DFT results

[DFT-r2SCAN] Yb2SnH2 (I4/mmm): volume = 17.6 Å³/atom
[DFT-r2SCAN] Na2CN2 (C2/m): volume = 13.1 Å³/atom
[DFT-r2SCAN] Li2BaGeO4 (I-42m): volume = 13.0 Å³/atom
[r²SCAN+rVV10] Rb2PbO2 (P-1): volume = 24.4 Å³/atom
[r²SCAN+rVV10] Li3Cu4S4 (P2/m): volume = 14.8 Å³/atom
[DFT-PBEsol] Sr2Mg3PdZn4 (Pmm2): volume = 21.9 Å³/atom
[r²SCAN+rVV10] PbZnF6 (R-3): volume = 13.2 Å³/atom; vs expt.: volume = 13.86 Å³/atom (diffraction)
[DFT-r2SCAN] Li2CuNbS4 (P3_1): volume = 24.8 Å³/atom